DFT results

crystal & space group & system & theory & result & observed \\
\hline
Ti₃MoAl₈ & Imm2 & ε_biax = +1.5% in the (001) plane & DFT (PBEsol) & density of electronic states g(E) within roughly 0.4 eV on either side of the Fermi level 0.579 states/eV per atom; energy difference ΔE with respect to the unstrained lattice 4.613 meV per atom; average in-plane normal stress (+ tensile, − compressive) 3.094 GPa & - \\
Ru₄Cu₃Al₃ & C2/m & ε_biax = +1.5% in the (001) plane & DFT (PBEsol) & volume per atom 13.0 Å³ per atom & - \\
GaAl₂ & P3̄m1 & - & r2SCAN meta-GGA & computed bandgap 0.00 eV & - \\
ScGaAl₂N₄ & P4mm & -3% uniaxial strain parallel to [100] & DFT (PBEsol) & energy difference ΔE with respect to the unstrained lattice 12.29 meV per atom; applied uniaxial stress (σ > 0 for tension) -14.19 GPa & - \\
Zn₂SnSiO₆ & R3 & ε_biax = +0.8% in the (0001) plane & PBE+D3(BJ) & harmonic average of the effective mass of holes over crystal directions 2.156 m_0 & - \\
Ta₂TiCo₉ & P3̄m1 & uniaxial [0001] strain of +2.4%, laterally clamped & DFT (PBE) & density of electronic states g(E) within roughly 0.4 eV on either side of the Fermi level 1.246 states/eV per atom; applied uniaxial stress (σ > 0 for tension) 10.15 GPa & - \\
hexagonal PtPb & - & - & DFT (PBEsol) & volume per atom 21.9 Å³ per atom & volume = 21.49 Å³/atom (diffraction) \\
WMo2ReSe8 & - & sheet & DFT (PBE) & electron work function 4.03 eV & - \\
LaAl₇N₈ & P4/mmm & - & DFT (PBEsol) & ρ 4.591 g/cm³; average distance from each atom to its closest neighbor 1.963 Å; unit cell dimension a 3.072 Å; cell parameter along the c axis 16.86 Å; ⟨dNN⟩ (La site, 6-fold coordination) 2.318 Å & - \\
CdAlS2Cl & P2/m & at 1.5 GPa & SevenNet-l3i5 (machine-learned potential) & volume per atom 22.8 Å³ per atom & - \\
Ta2O5 & C2/m & - & HSE06 hybrid DFT & computed minimum vertical band gap 4.757 eV & Ta2O5 (Amm2): band gap = 4.0 eV (powder, diffuse reflectance) \\
GaBAsSb & P3m1 & - & DFT (PBE) & K0 69 GPa & - \\